According to r2SCANh, orthorhombic lanthanum tantalum oxynitride (LaTaON$_2$) (Fmmm, No. 69) has a computed smallest valence-to-conduction band separation at the same k-point of 1.65 eV, a computed E$_g$^SOC of 1.60 eV, a volumetric mass density of 9.25 g/cm³ and an energy relative to competing phases of 52 meV atom⁻¹. When LaTaON2 (alloy, Imma) is measured, the band gap is 2.0 eV (optical measurement). When LaTaON2 (perovskite) is measured, the optical gap is 2.0 eV (powder, 298 K, diffuse reflectance onset).
According to DFT (r2SCAN), the (211) face of zinc-blende GeSi (F$\bar{4}$3m, No. 216) (remark: may be polar) has a γ$_{surf}$ of 1.4 J m⁻².